Simulation summary

r2SCAN meta-GGA predicts that Cd6S2SeTe3 (P3m1) (remark: without LO-TO splitting) has a highest Γ-point phonon frequency of 282 cm⁻¹.
DFT-LDA predicts that BaCa (R-3m) has a D(E) averaged from about 0.2 eV below to about 0.2 eV above EF of 1.475 states/eV per atom and an average electron speed at the Fermi level of 2.887 10⁵ m/s.
DFT (PBEsol) gives ZnO2 (Pa-3) (+2% biaxial strain in the (001) plane) a lowest Γ-point phonon frequency excluding acoustic modes (imaginary reported as negative) of 120.8 cm⁻¹.
HSE06 hybrid DFT predicts that MnFeAl (P4/nmm) (remark: doubtful; without LO-TO splitting) has a highest Γ-point phonon frequency of 294 cm⁻¹.
HSE06 hybrid DFT gives TiHfGaAl (Pmmm) (remark: without LO-TO splitting) a highest Γ-point phonon frequency of 307 cm⁻¹.
optPBE-vdW gives potassium aurate(III) (Cmcm) (+0.75% (001) biaxial strain) a cell volume per atom of 20 Å3/atom. When unstrained KAuO2 (Pmmm) is measured, the volume is 15.75 Å³/atom (diffraction).
LDA+SOC gives Zn5SSe2Te2 (I4mm) a formation enthalpy of -0.3 eV/atom.
DFT (PBEsol) gives Al6PAs5 (C222) (-1.5% (001) biaxial strain) a lowest Γ-point phonon frequency excluding acoustic modes (imaginary reported as negative) of 86.30 cm⁻¹, an average κL at 300 K of 41.98 W/(m K) and a direction-averaged lattice contribution to the thermal conductivity at 300 K with every element isotopically pure of 41.98 W/(m K).
r2SCAN meta-GGA predicts that SrCaAu2Ga2 (P-3m1) (-0.75% uniaxial deformation along [1-100]) (remark: without LO-TO splitting) has a highest Γ-point phonon frequency of 207 cm⁻¹.
PET-MAD-S 1.6 (machine-learned potential) predicts that ZrMoIr6 (P4/mmm) has a lowest Γ-point phonon frequency excluding acoustic modes (imaginary reported as negative) of 114.4 cm⁻¹.
r2SCAN+D3(BJ) predicts that InGaSe3 (Cmc2_1) has a cell volume per atom of 26 Å3/atom.
rev-vdW-DF2 predicts that VPt3 (Pm-3m) has a total magnetic moment per atom of 0.3 Bohr magnetons per atom. Measurements on it find a saturation moment per atom of 0.025 μB (4.2 K, high-field magnetization to 150 kOe).
r2SCAN meta-GGA gives In4AlP4Bi (Imm2) a formation enthalpy of -0.3 eV/atom.
G0W0+BSE gives SbN9 (R-3) a binding energy of the lowest zero-momentum exciton of 1.196 eV and a n(589 nm) with excitonic effects of 2.047.
TASK gives Sr3BeN2O (P4/mmm) (lattice fixed to that of Ca3BeN2O) a theoretical direct gap Eg,dir of 2.280 eV.
HSE06 hybrid DFT predicts that Ge3Si4 (R-3m) (remark: doubtful: it includes the strain energy of another functional's geometry) has a formation enthalpy of 0.0 eV/atom.